Calculated properties

When Sc3Hf2ZrRu3Ir3 in Imm2 (biaxial ε∥ = -2.25%, (010) plane) is calculated with BEEF-vdW, the computed energy gap is 0.00 eV. We ran rev-vdW-DF2 on PtS2F2 in C2/m (cell parameters taken from NiS2F2) and found that its average DOS within approximately ±0.2 eV of the Fermi level is 0.637 states/eV per atom. When Pb4SnSe3Te2 in R3m (biaxial ε∥ = -1.5%, (11-20) plane) is calculated with GFN1-xTB (tight binding), the mean atomic volume is 26.2 A^3/atom. We ran mBJ on chalcopyrite CuGaSe2 and found that its computed minimum direct band gap is 0.975 eV. In the lab, CuGaSe2 (I-42d) shows a band gap of 1.7 eV (chalcopyrite, direct). When ZrAuPb in Pnma is calculated with DFT-PBEsol, the formation enthalpy is -0.26 eV per atom. We ran r2SCAN+D3(BJ) on CdAs2S4 in R-3m and found that its electron effective mass m* is 0.24 m0. We ran SevenNet-0 (machine-learned potential) on K2PbGe2Te4 in C2/m (remark: without LO-TO splitting) and found that its top zone-centre optical mode is 151 cm-1. We ran SevenNet-l3i5 (machine-learned potential) on A15 V3Pt in Pm-3n (at p = 1.5 GPa) and found that its mean atomic volume is 13.9 A^3/atom. Experiment gives V3Pt (Pm-3n) at ambient pressure a volume of 13.89 Å³/atom (diffraction). When Fe5GaSn2 in P4/mmm is calculated with DFT-PBEsol, the formation enthalpy is 0.10 eV per atom. When Y2CoNi4Ge3 in P-4m2 is calculated with DFT-PBEsol (remark: doubtful), the total magnetic moment per atom is 0.21 μB/atom. We ran DFT-PBEsol on Cs2AgGeBr5Cl in I4mm and found that its bulk modulus B0 is 31 GPa. We ran hybrid DFT (HSE06) on Sr2Ag2Bi2Se3S3 in Pm and found that its computed minimum direct band gap is 1.770 eV. When Mn6FeInO2 in Fm-3m is calculated with revTPSS, the average DOS within approximately ±0.2 eV of the Fermi level is 0.571 states/eV per atom, the degree of spin polarisation around EF is 1.95 % and the maximum local spin moment is 3.279 μB. When Fe4Mn3Ni in Pmmm is calculated with DFT-PBEsol, the total magnetic moment per atom is 1.51 μB/atom. When Cu3CaTe4 in P-43m is calculated with DFT-PBEsol, the average DOS within approximately ±0.2 eV of the Fermi level is 0.743 states/eV per atom. When PdAuAg2Ga6 in P2 is calculated with DFT-PBEsol, the average DOS within approximately ±0.2 eV of the Fermi level is 0.345 states/eV per atom. When ordered Mg0.4Zn0.6S0.4Se0.6 in Imm2 is calculated with hybrid DFT (HSE06), the computed energy gap is 2.98 eV. When Cd3SbCl3 in Pm-3m (on the lattice of Cd3SbBr3) is calculated with PET-OMat-S (machine-learned potential), the polycrystalline longitudinal elastic wave velocity vl is 3.180 km/s, the speed of sound (shear waves, polycrystal) is 1.765 km/s and the Debye temperature derived from elastic moduli is 188.7 K. When MnNi6Ga in P4/mmm is calculated with LAK (remark: doubtful), the formation enthalpy is -0.22 eV per atom. When PbIn2O4 in Fd-3m (cell parameters taken from CaIn2O4) is calculated with DFT (r2SCAN), the bulk modulus B0 is 173 GPa. We ran DFT-PBEsol on Y6AgIn5 in Cmmm (uniaxially strained by +1.6% along [001]) and found that its average DOS within approximately ±0.4 eV of the Fermi level is 0.665 states/eV per atom. When Nb2Rh2TlSb in I-42d is calculated with hybrid DFT (HSE06), the computed energy gap is 0.96 eV. We ran DFT (LDA) on Pb3Cl2Br4 in P-3m1 (cell parameters taken from Sn3Cl2Br4) and found that its strong-absorption edge at α = 10 × 10⁴ cm⁻¹ is 3.417 eV, its power reflection coefficient at 589 nm is 19.91 %, its n(589 nm) is 2.612, its extinction coefficient k at 589 nm is 0.000, its n(193 nm) is 1.006 and its extinction coefficient k at 193 nm is 2.042. When PbHg4S5 in I4/mmm (at 2 GPa) is calculated with DFT (LDA), the average DOS within approximately ±0.2 eV of the Fermi level is 0.271 states/eV per atom. We ran LAK on ordered AgSbSe0.5S2.5 in Cm (at p = 6 GPa) and found that its average DOS within approximately ±0.2 eV of the Fermi level is 0.493 states/eV per atom. When Rb2CdPb in Cmcm is calculated with PET-MAD-S 1.6 (machine-learned potential), the mean atomic volume is 43.8 A^3/atom. We ran DFT (r2SCAN) on La5Si2O12 in C2/m and found that its formation enthalpy is -3.31 eV per atom. We ran DFT (r2SCAN) on Sr2CrTaO6 in Fm-3m (treated as non-magnetic) and found that its energy difference ΔE relative to the ferromagnetically initialised solution is 2240 meV per Cr atom. We ran DFT (r2SCAN) on Na4HgP2 in R-3m (uniaxially strained by +1.5% along [0001]) and found that its mean atomic volume is 26.2 A^3/atom. In the lab, unstrained Na4HgP2 (R-3m) shows a volume of 26.32 Å³/atom (diffraction). We ran DFT (r2SCAN) on ordered Rb0.25Li0.75AlH in Pm and found that its computed minimum direct band gap is 0.575 eV. When USn3 in P4/mmm (+4.5% biaxial strain in the (110) plane) is calculated with PBEsol+SOC, the average DOS within approximately ±0.4 eV of the Fermi level is 1.449 states/eV per atom, the maximum local spin moment is 1.598 μB and the magnitude of the largest atomic orbital magnetic moment is 2.275 μB. When Sc2Fe9Ga in P4/mmm is calculated with PET-OMat-S (machine-learned potential) (remark: without LO-TO splitting), the top zone-centre optical mode is 298 cm-1.